DFT results

Formula & Symmetry & System & Method & Remark & Result & experiment \\
\hline
NiAs-type BaO & P6$_{3}$/mmc, hexagonal & -1.6% biaxial strain parallel to (11$\bar{2}$0) & G0W0+BSE & - & 589 nm reflectivity 14.30 %; refractive index at 589 nm 2.216 & unstrained BaO (Fm-3m): refractive index = 1.98 (at 589 nm, made by fusion) \\
hexagonal CoPd$_{5}$ & P$\bar{6}$m2, hexagonal & - & r2SCAN+rVV10 & - & N(E) within ~0.2 eV of E$_{F}$ 1.106 states/eV per atom; spin polarization near the Fermi level -64.42 %; maximum local spin moment 2.235 μB & - \\
trigonal ordered InP$_{0.5}$Sb$_{0.5}$ & P3m1, trigonal & - & DFT (r2SCAN) & - & atomic volume 30 Å³/atom & - \\
orthorhombic ordered In$_{0.8}$Al$_{0.2}$As$_{0.4}$Sb$_{0.6}$ & Imm2, orthorhombic & - & PET-MAD-S 1.6 (machine-learned potential) & - & lowest zone-center optical phonon frequency (negative if imaginary) 36.94 cm⁻¹ & - \\
monoclinic AgCuSnTe$_{3}$ & P2$_{1}$/m, monoclinic & - & DFT-PBEsol & - & N(E) within ~0.4 eV of E$_{F}$ 0.441 states/eV per atom & - \\
rhombohedral C$_{4}$Hf$_{5}$O & R$\bar{3}$m, rhombohedral & - & optB88-vdW & - & N(E) within ~0.2 eV of E$_{F}$ 0.275 states/eV per atom & - \\
monoclinic AsFO & P2$_{1}$, monoclinic & - & DFT (LDA) & - & electron band mass 0.96 m_0 & - \\
KIn3As2Se2 & P-4m2 & - & DFT-PBEsol & doubtful: the gap is so narrow that the bands may be inverted & electron band mass 0.05 m_0 & - \\
MoCrW & P-4m2 & - & DFT (r2SCAN) & - & E$_{f}$ 0.4 eV per atom & - \\
triclinic C$_{4}$H$_{10}$Se & P1, triclinic & - & r2SCAN+D3(BJ) & - & atomic volume 9 Å³/atom & - \\
orthorhombic CoMoRu & Amm2, orthorhombic & +1% biaxial strain parallel to (001) & DFT (r2SCAN) & - & longest Mo bond length in the first coordination shell 2.861 Å; ε$_{zz}$ (z normal to the (001) plane) -0.791 % & - \\
monoclinic ordered In$_{0.125}$Al$_{0.875}$As$_{0.875}$P$_{0.125}$ & Cm, monoclinic & +3% biaxial strain parallel to (100) & DFT-PBEsol & - & hole effective mass m$_{h}$* harmonically averaged over directions 0.207 m_0; energy difference ΔE with respect to the unstrained lattice 18.95 meV per atom; mean biaxial stress (tension positive) 4.214 GPa & - \\
monoclinic Ti$_{2}$V$_{6}$Zr & C2/m, monoclinic & at a pressure of 15 GPa & DFT (LDA) & - & N(E) within ~0.2 eV of E$_{F}$ 1.509 states/eV per atom & - \\
TiCrP & P-62m & +1.6% biaxial strain in the (0001) plane & HSEsol & - & atomic volume 12 Å³/atom & unstrained TiCrP (P-62m): volume = 12.96 Å³/atom (diffraction) \\
tetragonal O$_{2}$Sr & I4/mmm, tetragonal & at a pressure of 6 GPa & HSE06+BSE & - & exciton binding energy (lowest direct state) 1.441 eV; BSE refractive index at 589 nm 1.895 & - \\
orthorhombic BaGe$_{6}$ & Cmcm, orthorhombic & - & DFT-PBEsol & - & N(E) within ~0.4 eV of E$_{F}$ 0.296 states/eV per atom & - \\
monoclinic Al$_{4}$Cu$_{2}$Rh & C2/m, monoclinic & - & hybrid DFT (HSE06) & - & calculated bandgap 0.0 eV & - \\
orthorhombic ClCoFeP & Pmm2, orthorhombic & with the lattice vectors of FeCoPBr & rev-vdW-DF2 & - & N(E) within ~0.2 eV of E$_{F}$ 0.708 states/eV per atom; mean magnitude of the group velocity on the Fermi surface 2.106 10⁵ m/s & - \\
Pb4SnSe2Te3 & R3m & - & DFT (r2SCAN) & - & atomic volume 32 Å³/atom & - \\
tetragonal Ag$_{5}$Eu$_{4}$Sr & P4/mmm, tetragonal & - & hybrid DFT (HSE06) & - & atomic volume 30 Å³/atom & - \\
rhombohedral Al$_{2}$S$_{5}$SeZn$_{3}$ & R3, rhombohedral & +1% biaxial strain parallel to (0001) & hybrid DFT (HSE06) & - & atomic volume 22 Å³/atom & - \\
triclinic C$_{6}$H$_{12}$N$_{2}$S$_{4}$ & P$\bar{1}$, triclinic & - & r2SCAN+D3(BJ) & doubtful & electron band mass 0.65 m_0 & - \\
Nb3Ti2Se7Te3 & P3m1 & - & vdW-DF2 & doubtful: it includes the strain energy of another functional's geometry & E$_{f}$ -0.7 eV per atom & - \\
monoclinic S$_{3}$Se$_{4}$SnZn$_{6}$ & Cm, monoclinic & - & DFT (LDA) & doubtful: it includes the strain energy of another functional's geometry & E$_{f}$ -0.5 eV per atom & - \\
tetragonal ordered Al$_{0.5}$Ga$_{0.5}$Te & P4/nmm, tetragonal & -0.5% biaxial strain parallel to (001) & DFT-PBEsol & doubtful: the k-mesh, or the interpolation on it, may be too coarse & N(E) within ~0.2 eV of E$_{F}$ 0.422 states/eV per atom & - \\
MgHgS2 & Cm & -2% biaxial strain in the (001) plane & DFT (LDA) & - & calculated bandgap 1.2 eV & - \\
triclinic C$_{4}$H$_{6}$N$_{4}$O$_{3}$S$_{2}$ & P$\bar{1}$, triclinic & - & HSE06+D3(BJ) & - & calculated minimum vertical band gap 4.580 eV; hole effective mass m$_{h}$* harmonically averaged over directions 6.912 m_0 & - \\
cubic H$_{4}$Si & I$\bar{4}$3m, cubic & -0.8% biaxial strain parallel to (111) & rVV10 & doubtful: two programs disagree under rVV10 & atomic volume 13 Å³/atom & - \\
tetragonal O$_{3}$W & P4/ncc, tetragonal & +2.4% strain applied along the [100] axis & optB88-vdW & - & electron band mass 0.23 m_0 & unstrained O3W (P21/c): electron mass = 0.9 m_e (298 K, approximate value) \\
triclinic Bi$_{2}$Se$_{9}$Y$_{4}$ & P$\bar{1}$, triclinic & - & evGW0@PBEsol & - & calculated minimum vertical band gap 2.761 eV & - \\
tetragonal CuOPTh & P4/nmm, tetragonal & - & DFT-PBEsol & - & E$_{f}$ -2.1 eV per atom & - \\
tetragonal AlMnNi$_{5}$ & P4/mmm, tetragonal & - & DFT-PBEsol & not the ground state & polycrystalline longitudinal sound velocity 5.807 km/s; S-wave velocity of the polycrystalline material 2.940 km/s; θ$_{D}$ from elastic constants 431.5 K & - \\